Calculated properties

SrCa2F6 (P-3m1), (0001) in-plane biaxial strain of -2.4% by PET-MAD-S 1.6 (machine-learned potential) → mean atomic volume 14.0 A^3/atom
Pd (Fm-3m) by optB86b-vdW → mean atomic volume 14.9 A^3/atom; vs expt.: volume 14.71 Å³/atom (diffraction)
TaTe2, sheet, in-plane strain: +1.5%, biaxial by DFT-LDA → mean nearest-neighbor separation 2.769 Å, vertical height h between the lowest and highest atoms 3.588 Å, smallest first-neighbour distance of tantalum 2.769 Å, longest Ta bond length in the first coordination shell 2.769 Å
Ni5ReO8 (Cm) by PBE+U → total magnetic moment per atom 0.07 μB per atom